Simulation summary

| compound | space group | case | method | remark | atomic volume [Å³/atom] | lab value |
|---|---|---|---|---|---|---|
| NbVO4 | P2_1/c | - | PET-OMat-S (machine-learned potential) | - | 11.7 | - |
| In2ZnGeO6 | P-6m2 | - | PBEsol | - | 12.0 | - |
| YSc2Ga2N5 | Imm2 | +1.6% uniaxial strain along [001] | r2SCAN | - | 11.5 | - |
| Al2PAs | P3m1 | - | PBEsol | - | 21.7 | - |
| Mo2RuSi6 | P-3m1 | under an applied pressure of 1.5 GPa | MACE-MPA-0 (machine-learned potential) | - | 14.7 | - |
| NbTaLi2O6 | R-3 | +3% [11-20] uniaxial strain | PET-MAD-S 1.6 (machine-learned potential) | - | 10.7 | - |
| Al2Cu3 | C2/m | +0.5% isotropic strain within the (001) plane | PET-OMat-S (machine-learned potential) | - | 13.0 | - |
| VZrCa2S6 | P-3m1 | - | SevenNet-l3i5 (machine-learned potential) | - | 23.2 | - |
| TaLi2PO6 | R3 | - | PET-OMat-S (machine-learned potential) | - | 9.1 | - |
| WNiO4 | P2/c | collinear AFM, moments changing sign from one (001) plane to the next | PBEsol | - | 10.4 | WNiO4 (P2/c): volume 10.65 Å³/atom (diffraction) |
| MnP-type WP | Pnma | -1% uniaxial strain along [100] | PBE | - | 14.6 | unstrained WP (Pnma): volume 14.39 Å³/atom (diffraction) |
| ZnCuO2 | P-6m2 | - | r2SCAN | doubtful | 11.0 | - |
| antiperovskite InTi3N | - | - | PBE | - | 14.8 | - |
| BSb | P6_3/mmc | - | optB88-vdW | - | 24.1 | - |
| GeSiO4 | P6_3 | -1.5% isotropic strain within the (0001) plane | MACE-MPA-0 (machine-learned potential) | - | 16.7 | - |
| CaSO4 | F-43m | - | PBEsol+U | - | 25.2 | CaSO4 (Cmcm): volume 12.76 Å³/atom (diffraction) |
| SnSi4C5 | I-4m2 | - | PBEsol | - | 11.3 | - |
| SnTiSe4 | P3m1 | +2% isotropic strain within the (0001) plane | LDA | - | 23.2 | - |
| PbSi5C6 | P3m1 | -0.8% isotropic strain within the (10-10) plane | PBEsol | - | 11.3 | - |
| TaW | Cmmm | -1.2% biaxial strain in the (001) plane | PBEsol | - | 16.3 | - |
| SnPtS2Se2 | P3m1 | - | PBE+D3(BJ) | - | 21.3 | - |
| Zr2OsCu | P4/mmm | +1.6% uniaxial strain along [110] | PBE | - | 17.7 | - |
| W2Ta5C7 | R-3m | +2.25% isotropic strain within the (0001) plane | r2SCAN | - | 11.2 | - |
| Zr2TiGeO8 | Cm | -3.6% biaxial strain in the (010) plane | r2SCAN | - | 12.6 | - |